First-principles data

Ni22ZnB6 in Fm-3m | DFT (PBEsol) | atomic volume 9.5 Å³/atom
Ba2SiO3(CO3) in P21 | r2SCAN meta-GGA | atomic volume 15.6 Å³/atom
AgSeS3 in C2, no. 5 | DFT (PBE) | atomic volume 30.0 Å³/atom
VMn2Sb3 in P6_3/mcm, no. 193 | r2SCAN meta-GGA | atomic volume 21.8 Å³/atom
Cu2HgSe2 in P21/c | r2SCAN meta-GGA | atomic volume 21.6 Å³/atom
KFeAs2 in P2_1/m, no. 11 | DFT (PBE) | atomic volume 24.1 Å³/atom
Ac4Pd5Bi in Immm, no. 71 | r2SCAN meta-GGA | atomic volume 27.1 Å³/atom
TeSeO4 in P2_1, no. 4 | r²SCAN+rVV10 | atomic volume 14.5 Å³/atom [expt.: TeSeO4 (P1): volume = 15.14 Å³/atom (diffraction)]
Li2O (lithia) in Fm-3m, no. 225, spin-unpolarized | r2SCAN meta-GGA | atomic volume 8.0 Å³/atom [expt.: Li2O (Fm-3m): volume = 8.19 Å³/atom (diffraction)]
elpasolite Rb2KCoF6 | r2SCAN meta-GGA | atomic volume 16.3 Å³/atom
Lu3NCl6 in C2/m, no. 12 | r²SCAN+rVV10 | atomic volume 23.5 Å³/atom
Li3Mn2FeO6 in C2/m, no. 12 | r²SCAN+U+rVV10 | atomic volume 9.0 Å³/atom
Ba8Co8O23 in P1, no. 1 | r²SCAN+U | atomic volume 13.7 Å³/atom
ZnCoSe2 in P3m1, no. 156 | r2SCAN meta-GGA | atomic volume 22.1 Å³/atom
PtZnPb in Pnma, no. 62 | r2SCAN meta-GGA | atomic volume 19.3 Å³/atom
MgSiO3 (magnesium metasilicate) in Pm-3m, no. 221 | r2SCAN meta-GGA | atomic volume 8.5 Å³/atom [expt.: MgSiO3 (Pbca): volume = 10.43 Å³/atom (diffraction)]
Sr2FeN2 in I4/mmm, no. 139 | r2SCAN meta-GGA | atomic volume 18.8 Å³/atom
BaPtAs in P-6m2 | r2SCAN meta-GGA | atomic volume 26.1 Å³/atom
La2Co5C3 in P4/mbm, no. 127 | r2SCAN meta-GGA | atomic volume 13.8 Å³/atom
Eu2ZnO2Cl4 in P-4m2, no. 115 | r2SCAN meta-GGA | atomic volume 21.1 Å³/atom
Li5Zn6Sc3S13 in P3m1 | r2SCAN meta-GGA | atomic volume 18.3 Å³/atom
BeCN2 in Cmm2, no. 35 | r2SCAN meta-GGA | atomic volume 9.8 Å³/atom
Li2PbO2 in Pmn2_1, no. 31 | r2SCAN meta-GGA | atomic volume 14.0 Å³/atom
Sc2MnOs in Fm-3m | r2SCAN meta-GGA | atomic volume 17.5 Å³/atom
UPt2Au2 in I4/mmm | r2SCAN meta-GGA | atomic volume 18.6 Å³/atom
Li3MnAgBi2 in I2_12_12_1, no. 24 | r²SCAN+rVV10 | atomic volume 21.1 Å³/atom
CrCoSi in Pnma, no. 62 | r2SCAN meta-GGA | atomic volume 12.0 Å³/atom
Ag2S4O13 in C2, no. 5 | r²SCAN+rVV10 | atomic volume 14.4 Å³/atom
LiCeMg4 in F-43m | DFT (PBE) | atomic volume 25.9 Å³/atom
Cs2NiAs2 in C2/m, no. 12 | r2SCAN meta-GGA | atomic volume 34.2 Å³/atom
NaMnO2 (sodium manganese dioxide) in I4_1/amd, no. 141 | HSE06 hybrid DFT | atomic volume 10.6 Å³/atom [expt.: NaMnO2 (C2/m): volume = 10.70 Å³/atom (diffraction)]
Cs2PbF6 in P-3m1, no. 164 | r²SCAN+rVV10 | atomic volume 19.1 Å³/atom